At the PET-OMat-S (machine-learned potential) level, a Co_Cu^{×} center in CoNiCu in P3m1, no. 156 (27-atom cell, from the pure elements) shows a defect formation energy of 0.2 eV.

At the r2SCAN level, a (001)-oriented surface of cubic V4GaS8 (14.4 Å film) shows a density of states within about 0.2 eV of the Fermi level of 0.131 states/eV per atom, a spin polarisation near the Fermi level of -90.19 % and a largest spin moment on one atom of 1.454 μB.

At the r2SCAN level, Hf2TiVO8 in P2/m, no. 10 (remark: doubtful) shows a density of states within about 0.4 eV of the Fermi level of 0.067 states/eV per atom and a spin polarisation near the Fermi level of 99.74 %.

According to HSE06, Sn3Ge6SeS5Te3 in P31m has a computed band gap of 0.7 eV.

At the PBE level, a (11-20)-oriented surface of CdSiCTe in P3m1, no. 156 (3.9 Å film) (remark: doubtful: it includes the strain energy of another functional's geometry) shows a surface energy of 0.3 J/m2.

According to LDA, Sr2MoCrO6 in P4/mmm, no. 123 (remark: not the ground state) has a volume of 11 Å³/atom.

According to PBE, a (100)-oriented surface of AlVO4 in I-4m2, no. 119 (3.7 Å film) has an electron affinity of 5.0 eV.

According to WC, a (110)-oriented surface of zircon-type YVO4 (5.0 Å film) has a surface energy of 0.8 J/m2.

According to PBE+D3(BJ), TeSeO6 in P21/c, no. 14 has a mean electron mass of 0.62 m_e.

At the PBEsol level, a V_Si^{×} center (site 4 of 7) in ordered Sn0.125Si0.875C in Pm, no. 6 (32-atom cell) shows a computed widest gap near the Fermi level of 1.035 eV and a computed gap between filled and empty levels of 0.374 eV.

According to LDA, a (010)-oriented surface of MgZn2S3 in Cm, no. 8 (5.7 Å film) has an electron affinity of 3.5 eV.

At the WC level, a Sn_Al center (site 1 of 2) in InAl2P3 in P3m1, no. 156 (1 in 8) (remark: doubtful: it includes the strain energy of another functional's geometry) shows a substitution energy of 1.8 eV.

According to r2SCAN, a (11-20)-oriented surface of wurtzite MgTe (9.1 Å film) has a mean distance to the nearest neighbour of 2.740 Å, a distance between the film's outermost nuclei of 7.241 Å and a shortest distance between two atoms of 2.716 Å.

At the SevenNet-l3i5 (machine-learned potential) level, ordered Si1.5Ge0.5N2O in P1, no. 1 shows a volume of 13 Å³/atom.

At the HSE06+D3(BJ)-ATM level, a neutral Ba vacancy in LiBaF3 in Pm-3m (40-atom cell) shows a computed widest gap near the Fermi level of 8.981 eV, a computed gap between filled and empty levels of 0.000 eV, a net spin moment of the cell of 2 μB and a largest spin moment on one atom of 0.091 μB. Experimentally, undoped LiBaF3 (Pm-3m) has an optical gap of 10.08 eV (single crystal, VUV absorption edge).

At the PBE level, a C_N center (site 1 of 4) in Nb3Mo3N4 in P4mm, no. 99 (12.5% C) shows a density of states within about 0.4 eV of the Fermi level of 0.396 states/eV per atom.

According to LDA, an isolated sheet of ordered WSe1.5S0.5 in Cm, no. 8 (1 layer) (remark: doubtful) has an electron affinity of 3.7 eV.

According to r2SCAN, BaPbSO5 in Cm, no. 8 has a volume of 17 Å³/atom.

At the PBE level, a (001)-oriented surface of CdHfO3 in C2/m, no. 12 (7.1 Å film) shows a mean distance to the nearest neighbour of 2.048 Å, a distance between the film's outermost nuclei of 4.764 Å and a shortest distance between two atoms of 1.901 Å.

According to PBE, Li7AgAuN3 in R3m, no. 160 has a hole mass (harmonic mean over directions) of 1.545 m_e, a shear modulus (Hill average) of 38.25 GPa, a Young's modulus (Hill average) of 95.98 GPa and a highest zone-centre vibration of the computed cell of 709.8 cm⁻¹.

At the PBEsol level, fcc Li shows a density of states within about 0.2 eV of the Fermi level of 0.497 states/eV per atom and a mean Fermi velocity of 7.915 10⁵ m/s.

At the PBEsol level, the (010) surface of BeCd2SSe2 in Imm2 (6.1 Å film) (remark: doubtful: it includes the strain energy of another functional's geometry) shows a surface energy of 0.5 J/m2.

At the PW91 level, a (110)-oriented surface of GaSb (13.2 Å film) shows an electron affinity of 3.9 eV. In experiments on it, the electron affinity is 4.06 eV (single crystal, (110) face, photoelectric threshold minus gap).

At the MACE-MPA-0 (machine-learned potential) level, a V_Sn^{×} center in ordered Si0.5Sn0.5 in F-43m, no. 216 (32-atom cell, Si-rich) shows a defect formation energy of 2.7 eV.

According to r2SCAN, the (010) surface of Sr3P4 in Fdd2 (8.6 Å film) has a surface energy of 0.6 J/m2.

At the PBE level, a V_Sn^{×} center in SnS2 in I-42d, no. 122 (30-atom cell, Sn-rich) shows a defect formation energy of 2.3 eV.

According to vdW-DF-cx, the (101) surface of SrCo2As2 in I4/mmm (3.8 Å film) has a computed band gap of 0.0 eV.

At the PBE level, a (110)-oriented surface of thortveitite (Sc2Si2O7) (15.2 Å film) shows a computed smallest direct gap of 4.130 eV.

At the r2SCAN+SOC level, Sb substituting for Ge in B20 RhGe in P213 (1 in 16) shows a density of states within about 0.4 eV of the Fermi level of 0.259 states/eV per atom.

At the PBE level, a V_Al^{×} center in NaAlSi2O6 jadeite (40-atom cell) shows a mean outward shift of the defect site's first shell of neighbours of 0.211 Å and a largest shift of a host atom of 0.303 Å.

According to PBE, Li4C2PN3 in Amm2, no. 38 (remark: doubtful: it includes the strain energy of another functional's geometry) has an energy of formation of -0.5 eV/atom.

At the r2SCAN+D3(BJ) level, Al3PAs2 in P3m1, no. 156 shows a hole mass (harmonic mean over directions) of 0.300 m_e.